crystal  space group  system  theory  remark  result  measured
BiSbSe3  R3m, no. 160  -  SevenNet-l3i5+D3(BJ) (machine-learned potential)  -  lowest zone-centre optic mode frequency (negative when imaginary) 43.76 cm-1  -
MoGaAs  I4mm  Pb substituting for Mo, 11.1% Pb  DFT (PBEsol)  -  DOS near EF (about ±0.4 eV) 0.366 states/eV per atom  -
Cs2IBr  P4/mmm, no. 123  -  DFT (PBE)  -  calculated density 4.177 g/cc; average nearest-neighbor distance 3.937 angstrom; average distance from Br to its 8 nearest neighbors 3.937 angstrom; average distance from I to its 8 nearest neighbors 3.937 angstrom  -
InGaAlN3 (11-20)  P3m1, no. 156  film thickness 6.6 Å  HSE06@PBE  -  calculated Eg 2.10 eV  -
CdHgTe2 (11-20)  R3m, no. 160  film thickness 6.9 Å  hybrid DFT (HSE06)  -  calculated Eg 1.75 eV  -
TaAs2 (100)  C2/m, no. 12  film thickness 8.1 Å  DFT (r2SCAN)  doubtful: it includes the strain energy of another functional's geometry  surface energy σ 1.56 J/m²  -
Hf2PbSi (100)  Pmn21, no. 31  film thickness 7.9 Å  DFT (PBEsol)  -  work function φ 3.92 eV  -
Sr2ZrSnO6  C2/m, no. 12  -  MACE-MPA-0+D3(BJ) (machine-learned potential)  -  formation energy per atom -3.02 eV per atom  -
CdInGaSe4  P222, no. 16  -  DFT-LDA  doubtful: it includes the strain energy of another functional's geometry  alloy formation enthalpy from the P-42m parent compounds CdIn2Se4 and CdGa2Se4 -0.386 meV per atom  -
ZrSiC2 (10-10)  P63mc, no. 186  film thickness 8.5 Å  PBE0@PBE  -  calculated Eg (direct) 1.413 eV  -
Al2GaP2As  Imm2  -  PET-OMat-S (machine-learned potential)  -  formation energy per atom -0.52 eV per atom  -
In2AlP2As (11-20)  P3m1, no. 156  film thickness 8.3 Å  r2SCAN+D3(BJ)  doubtful: it includes the strain energy of another functional's geometry  surface energy σ 0.86 J/m²  -
Ge3N4  I-43d  -  DFT (PBE)  -  a 6.873 angstrom  -
HfNbCN  R3m, no. 160  -  DFT (r2SCAN)  doubtful: it includes the strain energy of another functional's geometry  formation energy per atom -1.27 eV per atom  -
In2GaP3 (100)  Imm2, no. 44  film thickness 4.0 Å  HSE06@PBE  -  EA 3.41 eV  -
ZnCdO2  P4/mmm, no. 123  -  DFT (r2SCAN)  doubtful: it includes the strain energy of another functional's geometry  alloy formation enthalpy from the Fm-3m parent compounds CdO and ZnO 115.1 meV per atom  -
Li2CuAgGa4S8  Amm2  -  DFT-LDA  -  electron effective mass 0.20 mₑ  -
ScTaPb3Ge  C2, no. 5  -  DFT (r2SCAN)  doubtful: it includes the strain energy of another functional's geometry  alloy formation enthalpy from the F222 parent compounds ScTaGe4 and ScTaPb4 78.65 meV per atom  -
HfZrN2  Pm, no. 6  neutral V_N defect (site 1 of 6), 24 atoms/cell  DFT-LDA  -  DOS near EF (about ±0.4 eV) 0.319 states/eV per atom  -
GaAl4AsP4  I-4, no. 82  -  DFT (r2SCAN)  doubtful: it includes the strain energy of another functional's geometry  alloy formation enthalpy from the I-4 parent compounds GaAl4As5 and GaAl4P5 5.351 meV per atom  -
Hf4AlN3  P63/mmc, no. 194  Si_Al defect, 16.7% Si-doped  DFT (PBE)  -  DOS near EF (about ±0.4 eV) 0.262 states/eV per atom  -
1T-PtSe2  -  -  PBE+D3(BJ)  -  a 3.772 angstrom; length of lattice vector c 4.820 angstrom; calculated density 9.871 g/cc; average nearest-neighbor distance 2.526 angstrom; mean layer spacing 4.820 angstrom  a = 3.732, c = 5.072 Å (CdI2 type), density 9.53 g/cm³
wurtzite CdS  -  -  HSE06@PBE  -  calculated Eg (direct) 1.996 eV  band gap 2.5 eV
Co  Fm-3m  -  DFT (PBEsol)  -  net magnetic moment μ 1.63 Bohr magnetons per atom  saturation moment per atom 1.7 μB (close-packed cubic)
beta-Si3N4  -  O_N defect (site 2 of 2), site fraction 1/24  DFT (PBE)  -  a 7.634 angstrom; length of lattice vector c 2.964 angstrom; average distance from the impurity site to the 3 nearest atoms 1.817 angstrom; change in average atomic volume 0.488 %  -
tetragonal WSi2 (110)  I4/mmm, no. 139  film thickness 15.9 Å  DFT (PBE)  -  work function φ 4.43 eV  WSi2 (I4/mmm): work function 4.62 eV
MoGe2  -  (001) film, about 12 Å thick, with As for the outermost Ge  PBEsol+SOC  -  calculated Eg 0.00 eV  -
Na2Li2Ta3NbO12  R3, no. 146  -  DFT-LDA  -  calculated density 6.743 g/cc; average nearest-neighbor distance 1.963 angstrom; a 5.269 angstrom; length of lattice vector c 27.27 angstrom; average distance from Nb to its 6 nearest neighbors 1.975 angstrom; average distance from Ta to its 6 nearest neighbors 1.975 angstrom  -
face-centered cubic Ru  -  -  DFT (PBEsol)  doubtful  calculated density 12.56 g/cc  Ru (phase not stated): density 12.45 g/cm³ (one of several solid forms)
Sn3S4Se2  P3m1, no. 156  -  PBE+D3(BJ)  -  formation energy per atom -0.48 eV per atom  -
rhombohedral Ca3SiO5  R3m, no. 160  -  RPBE  doubtful: it includes the strain energy of another functional's geometry  formation energy per atom -2.88 eV per atom  formation enthalpy -2929 kJ/mol (hatrurite, 298 K)
HfZr3Pt4Ge4  P-43m, no. 215  -  DFT (PBE)  doubtful: it includes the strain energy of another functional's geometry  formation energy per atom -0.97 eV per atom  -